Calculations on tetragonal ordered Sn0.75Ge0.25O2 [P-4m2, tetragonal] (+2% biaxial strain parallel to (110)) with r2SCAN+D3(BJ)-ATM (remark: without LO-TO splitting) yield a highest zone-center phonon frequency of 789 cm-1. Calculations on HfZrIn [P4/nmm] with PET-OMat-S (machine-learned potential) (remark: without LO-TO splitting) yield a highest zone-center phonon frequency of 174 cm-1. Calculations on triclinic In2AlGaSe6 [P1, triclinic] (at 8 GPa) with r²SCAN (remark: without LO-TO splitting) yield a highest zone-center phonon frequency of 439 cm-1. Calculations on orthorhombic B2NP [Pmn21, orthorhombic] (uniaxially strained by -0.75% along [010]) with r²SCAN (remark: without LO-TO splitting) yield a highest zone-center phonon frequency of 1004 cm-1. With PBEsol, we obtain for hexagonal CsPbCO3F [P-6m2, hexagonal] ((0001) in-plane biaxial strain of +1.5%, no out-of-plane cell relaxation) (remark: without LO-TO splitting) a highest zone-center phonon frequency of 1401 cm-1. When unstrained CsPbCO3F (P-6m2) is measured, the highest zone-centre phonon is 1407 cm⁻¹ (vibrational spectroscopy). Calculations on TaAgGe2 [P4/nmm] with PBEsol (remark: without LO-TO splitting) yield a highest zone-center phonon frequency of 230 cm-1. With HSE06, we obtain for cinnabar mercury telluride (+1% biaxial strain parallel to (11-20)) (remark: without LO-TO splitting) a highest zone-center phonon frequency of 184 cm-1. Experiment gives HgTe (zinc blende, F-43m) a highest zone-centre phonon of 116 cm⁻¹ (film, 1.5 K, resonant Raman scattering). With PBEsol, we obtain for rhombohedral Cd3HgSeTe3 [R3m, rhombohedral] (remark: without LO-TO splitting) a highest zone-center phonon frequency of 166 cm-1. With HSE06, we obtain for monoclinic Mo3Pt [P2/m, monoclinic] (remark: without LO-TO splitting) a highest zone-center phonon frequency of 238 cm-1. Calculations on A15 V3Pt (+0.8% biaxial strain parallel to (001)) with r²SCAN (remark: without LO-TO splitting) yield a highest zone-center phonon frequency of 267 cm-1. With PBEsol, we obtain for rhombohedral Bi2S3 (bismuth sulfide) [R-3c, rhombohedral] (remark: without LO-TO splitting) a highest zone-center phonon frequency of 284 cm-1. With r²SCAN, we obtain for zinc-blende MgSe [F-43m] (remark: without LO-TO splitting) a highest zone-center phonon frequency of 272 cm-1.